## Dy1 Rh1 Si1 (space group Pnma)
r²SCAN results
volume: 17.8 Å³/atom

## N2 Nd4 Se3 (space group C2/m), (20-3) surface plane
r²SCAN results
surface energy: 0.75 J/m2

## Na3 O4 V1 (space group Pnma), compare: structure
RPBE results
band gap in RPBE: 3.82 eV

## C3 Mo1 W2 (space group P6₃/mmc)
r²SCAN results
net magnetic moment: 0.00 μB/atom

## ZnSe with Li impurities at 10^17 cm⁻³, grown at 700 °C under conditions corresponding to 1 on a scale from anion-poor (0) to anion-rich (1)
r2SCAN results
remark: in holes, at the solubility limit
log10 of the doping limit per cm³: 19.69

## BaHo2BeO5 (space group P4/mbm)
r²SCAN results
formation energy: -3.31 eV/atom

## BaOs2Si2 (space group I4/mmm)
r²SCAN results
density: 9.30 g/cm³
cohesive energy: 5.99 eV/atom
states at Fermi level: 0.385 per eV per atom

## M-type LuTaO₄
r²SCAN results
static dielectric constant: 19.2
experiment: LuTaO4 (M'-type fergusonite, P2/a, P2/c): static permittivity = 16.2 (ceramic, 300 K, infrared reflectivity fit)

## Cd1 Cl4 Li2 (space group Cmmm)
r²SCAN results
net magnetic moment: 0.00 μB/atom

## Br1 Ge1 Y1 (space group P4/nmm)
r²SCAN results
net magnetic moment: 0.00 μB/atom

## Ga-doped SiGe (5% Ge, [Ga] = 10^19.55 cm⁻³) grown at 575 °C
r2SCAN results
log10 of the holes per cm³: 19.55
supersaturation: 0.0434 eV

## Cd1 Pd1 Te1 (space group F-43m), (210) surface plane
PBE results
surface energy: 0.45 J/m2

## KAg2 (space group P63/mmc)
r²SCAN results
volume: 24.1 Å³/atom

## Co2 I1 Pr2 Si2 (space group P2₁/m)
r²SCAN results
remark: 4f moments left out; the magnetic order is undecided
largest atomic moment: 0.40 μB
magnetisation: 0.00 T
size of the spin polarisation at Fermi level: 0.0 %
lead of parallel spins over the best other order: -1 meV per magnetic atom

## La1 Se3 Y1 (space group Pnma)
r²SCAN results
formation energy: -2.28 eV/atom

## Nb1 Ni2 Si2 (space group I4/mmm)
r²SCAN results
density: 6.93 g/cm³
energy above competing phases: 43 meV/atom
cohesive energy: 5.61 eV/atom
states at Fermi level: 0.50 per eV per atom

## Ag1 Sc2 (space group Pnma)
r²SCAN results
volume: 21.7 Å³/atom

## K1 Sb1 Sr1 (space group P6₃/mmc), interstitial H atom
the study of a defect (r2SCAN+rVV10, against HSE06's band edges) results
defect's formation energy in mid-gap, under the growth that favours it: 1.44 eV

## Hf1 Ta1 (space group Pm-3m)
PBE results
net magnetic moment: 0.00 μB/atom

## Ac1 Pd1 Si1 (space group I4₁md)
r²SCAN results
formation energy: -0.94 eV/atom

## Rb1 Se2 Y1 (space group R-3m)
r2SCAN+rVV10 results
density: 4.56 g/cm³
energy above competing phases: -172 meV/atom
cohesive energy: 4.68 eV/atom

## Ca3 Pb1 S4 (space group Pmmm)
r²SCAN results
computed least direct gap: 2.58 eV

## Ag1 Bi1 Eu1 (space group P6₃/mmc)
r2SCAN+rVV10 results
formation energy: -0.69 eV/atom

## Ca1 H1 I1 O1 (space group Pnma)
r2SCAN+rVV10 results
hole self-trapping energy: 0.30 eV
depth of the self-trapped hole's level: 1.35 eV

## Ba1 Cd1 I4 (space group P4/nbm)
HSE06+D3 results
computed least direct gap: 3.65 eV
density: 5.21 g/cm³
energy above competing phases: 43 meV/atom

## Bi2 Ga1 Ni2 (space group P-3m1)
r²SCAN results
formation energy: -0.17 eV/atom

## beta-Mn-type Pd₃Ag₂S
r²SCAN results
volume: 16.1 Å³/atom

## B2 Cd1 O6 Pb1 (space group R-3)
r2SCAN+rVV10 results
net magnetic moment: 0.00 μB/atom

## SrGaGeH (space group P3m1)
r²SCAN results
net magnetic moment: 0.00 μB/atom

## Os1 Sc2 Zn1 (space group Fm-3m)
r2SCAN+rVV10 results
formation energy: -0.46 eV/atom

## Si: silicon with 3 Ag and 1 H added, structure 93b381
PBEsol results
energy from the start: -0.42 eV

## Al3 Cu3 Ga2 (space group R3m)
r²SCAN results
bulk modulus: 107 GPa